Computed values

Q: What does AK13 give for Ba2TlInSb2 [Cm]?
A: The mh* (harmonic average over directions) is 1.017 mₑ.

Task: estimate the SevenNet-l3i5 (machine-learned potential) result for ZnCs2Cl5 [P4/mmm, #123].
Answer: bulk modulus B0 10 GPa

Task: estimate the r²SCAN+SOC result for ZnCd2Se3 [P3m1, #156] (on the lattice of Cd2ZnS3).
Answer: calculated band gap 1.30 eV
In experiments on unstrained ZnCd2Se3 (alloy, P63mc), the band gap is 1.99 eV (295 K, photoluminescence).

Q: What does DFT (PBEsol) give for BaAu2P4 [Fddd] (+2% biaxial strain in the (010) plane)?
A: The strain energy is 2.798 meV per atom and the avg. in-plane stress (+ = tension) is 1.008 GPa.

Task: estimate the DFT (PBEsol) result for Ga3AlAg6Ba2 [P-6m2, #187].
Answer: bulk modulus B0 66 GPa

Q: What does WC give for ordered Sr0.25Ca0.75O [Pm-3m, #221]?
A: The calculated band gap is 3.28 eV.

Task: estimate the DFT (PBEsol) result for CaSi3Ge [Fmm2, #42] (remark: without LO-TO splitting).
Answer: ω_max(Γ) 332 cm⁻¹

Q: What does DFT (r2SCAN) give for Ga4In3P4As3 [R3m, #160]?
A: The mh* (harmonic average over directions) is 0.197 mₑ.

Q: What does LDA (VWN) give for orthorhombic black phosphorus (-0.75% uniaxial strain along [100])?
A: The DOS within ~0.2 eV of EF is 0.040 states/eV per atom.

Q: What does hybrid DFT (HSE06) give for IrLaCa [P3m1, #156]?
A: The bulk modulus B0 is 28 GPa.

Task: estimate the PET-OMAD-S (machine-learned potential) result for Cd4MgS5 [I-4m2].
Answer: formation energy from the elements -0.79 eV atom⁻¹

Q: What does hybrid DFT (HSE06) give for B4As3P [P-43m, #215]?
A: The calculated band gap is 1.86 eV.